Calculated properties

Compound, Symmetry, System, measured, Functional, Remark, Result
MgNa2Sn, P63/mmc, -, -, r2SCAN, -, ρ_calc 2.85 g/cm^3; energy above the convex hull of competing phases -39 meV per atom; crystal binding energy relative to isolated atoms 2.07 eV atom⁻¹
Ge2O10Zn4, Imm2, -, -, HSE06, -, computed smallest valence-to-conduction band separation at the same k-point 3.63 eV
SmPtGe, Pnma, -, -, r2SCAN, -, room-temperature resistivity 50.9 μΩ·cm
LiO6RuSr3, R-3c, -, -, r2SCAN, -, K_0 106 GPa
GeO4Ti, Cmmm, temperature: 300, -, HSE06, -, "highest principal lattice thermal conductivity at 300 K from the Peierls–Boltzmann equation with the HSE06 hybrid functional 26.87 W/(m·K); mean phonon thermal conductivity κ_ph at 300 K for isotopically pure material (Boltzmann transport, HSE06) 19.34 W/(m·K); 4-phonon scattering normalised by total scattering for heat-transporting modes at 300 K (phonon Boltzmann equation, HSE06 hybrid DFT) 6.8 %; phonon mean free path at 50% cumulative lattice thermal conductivity at 300 K (BTE, HSE06) 25.2 nm; lattice thermal conductivity along the a axis at 300 K from the Boltzmann transport equation with HSE06 14.15 W/(m·K); lattice thermal conductivity κ_b at 300 K from HSE06 BTE calculations 16.13 W/(m·K)"
CoO8Te3Zn, C2, -, -, r²SCAN+U, -, V/N 14.7 A^3/atom
LaOSn (102) surface, P4/nmm, -, -, r²SCAN+rVV10, -, vacuum work function 2.99 eV
Tb2TiO5, Pnma, -, -, r²SCANh, -, high-frequency dielectric constant ε_∞ 3.98; frequency of the lowest-lying optic mode at the zone centre 75 cm-1; highest optical phonon frequency for q → 0 including the nonanalytic term 898 cm-1
Ge4Pd4Sc3 (114) surface, Immm, -, -, r²SCAN+rVV10, -, E_surf 1.63 J m-2
IO9SmV2, Pbcm, -, -, HSE06, 4f levels left out, computed bandgap energy 3.85 eV
ilmenite-type BiNaO3, -, "temperature: 300, mass of: Na, mass: 112.0", -, "Boltzmann equation in r²SCAN, with Na's mass set to 112", -, "orientation-averaged phonon thermal conductivity at 300 K from the Boltzmann transport equation using r²SCAN and a modified mass for one element 3.89 W/(m·K); lattice thermal conductivity along the most conductive direction at 300 K (BTE, r2SCAN, atomic mass of one element changed) 4.71 W/(m·K); lattice thermal conductivity along the least conductive direction at 300 K (BTE, r2SCAN, one element's atomic mass modified) 2.25 W/(m·K); κ_lat anisotropy ratio (max/min) at 300 K from the r2SCAN phonon BTE with mass substitution on a single element 2.10; orientationally averaged lattice thermal conductivity κ_l at 300 K with monoisotopic elements and mass substitution on one species (Peierls–Boltzmann equation, r2SCAN) 3.89 W/(m·K); mean fractional linewidth ⟨Γ/ω⟩ at T = 300 K from the phonon BTE (r2SCAN, one element assigned a different mass) 1.75 %"
Nd2O7Sn2, Fd-3m, -, highest zone-centre phonon = 720 cm⁻¹ (Raman), r2SCAN, without LO-TO splitting, highest optical phonon frequency at Γ 708 cm-1
AgIn3P2Se2, P-4m2, -, -, r2SCAN, -, V/N 26.9 A^3/atom
Ag2CdSSe3Sn, Pc, -, -, r²SCAN+rVV10, -, elastic shear modulus 12 GPa; Young's modulus E 33 GPa
Al2COTi4, P-3m1, -, -, HSE06, -, ρ_calc 4.30 g/cm^3; energy above the convex hull of competing phases 56 meV per atom
Pd2Se (211) surface, Pnma, -, -, r2SCAN, -, vacuum work function 5.10 eV
In4Se3, Pnnm, -, -, DD-RSH-CAM with spin-orbit coupling, -, computed E_g^dir − E_g (DD-RSH-CAM) 0.02 eV
In2TiZr9, Pmmm, -, -, r2SCAN, -, maximum local magnetic moment 1.43 Bohr magnetons; spontaneous magnetization 0.00 T; spin polarization ratio at the Fermi energy (absolute value) 0.00 %; magnetic energy difference ΔE = E_other − E_FM (lowest-energy other order) -51 meV per magnetic atom
GaMg7, P-6m2, -, -, r2SCAN, -, net magnetization 0.00 μ_B/atom
AgInMg14, P4/mmm, -, -, r2SCAN, -, V/N 21.7 A^3/atom
monoclinic BaBiO3 (11-1) surface, C2/m, -, -, r²SCAN+rVV10, -, vacuum work function 2.97 eV
B2 TcTi, -, -, -, r2SCAN, -, elastic shear modulus 73 GPa; Young's modulus E 196 GPa
AgCuSiTe4Zn, I-4, -, -, r²SCAN+rVV10, -, E_form -0.21 eV atom⁻¹
AsIn, P42/mnm, "temperature: 300, grain: 20", "AsIn (cubic, F-43m): thermal conductivity = 0.27 W/(cm K), or 27 W/(m K) (300 K)", "Boltzmann equation in PET-MAD, on a structure that the potential relaxed and DFT didn't", -, "proportion of lattice thermal conductivity due to interband phonon tunnelling at 300 K (Boltzmann transport, machine-learned interatomic potential) 0.72 %; relative contribution of four-phonon processes to the scattering of heat-carrying modes at 300 K, from the Boltzmann transport equation with a machine-learned potential 16.5 %; mean free path above which phonons carry half of the heat at 300 K (Boltzmann transport, machine-learned potential) 128.4 nm; lattice thermal conductivity κ_a at 300 K (Boltzmann transport, ML potential) 9.01 W/(m·K); lattice thermal conductivity along the b axis at 300 K from the Boltzmann transport equation with a machine-learning potential 9.01 W/(m·K); c-axis lattice thermal conductivity at 300 K from the Boltzmann transport equation with a machine-learned potential 12.02 W/(m·K)"